α-Y₂Si₂O₇, neutral O vacancy (site 4 of 14), relative to the pure elements, supercell of 44 atoms / mBEEF / formation energy: 6.3 eV
CsRbHCl [R3m] / DD-PBE0 / calculated maximum bandgap in the neighbourhood of the Fermi energy: 5.995 eV / calculated highest occupied to lowest unoccupied eigenvalue gap: 5.995 eV
Cd₅OS₄(100) [I4̄m2], film 6.1 angstroms in thickness / hybrid DFT (HSE06) (remark: doubtful: the cells may differ in a second way, such as a distortion that only some of them made, so their differences needn't come from the stated change) / ionization potential: 6.1 eV
CaZn₂Sn₂ [P4/nmm], neutral Zn vacancy (5-fold site), relative to the pure elements, supercell of 30 atoms / DFT (LDA) (remark: doubtful: it includes the strain energy of another functional's geometry) / formation energy: 0.1 eV
SnGe₄SiN₈ [F4̄3m] / SevenNet-l3i5 (machine-learned potential) / E_form: 0.0 eV per atom
LaYCd₆ [P4/mmm] / hybrid DFT (HSE06) / calculated band gap Eg: 0.0 eV
HfTiSi2O8 [Immm], (010) surface, 9.4 Å film / MACE-MPA-0 (machine-learned potential) / surface energy: 0.8 J/m^2
CsPtF₆ [R3̄m] / PET-MAD-S 1.6 (machine-learned potential) (remark: without LO-TO splitting) / highest Γ-point phonon frequency: 625 cm^-1 [observed: CsPtF6 (R-3): highest zone-centre phonon 636 cm⁻¹ (Raman)]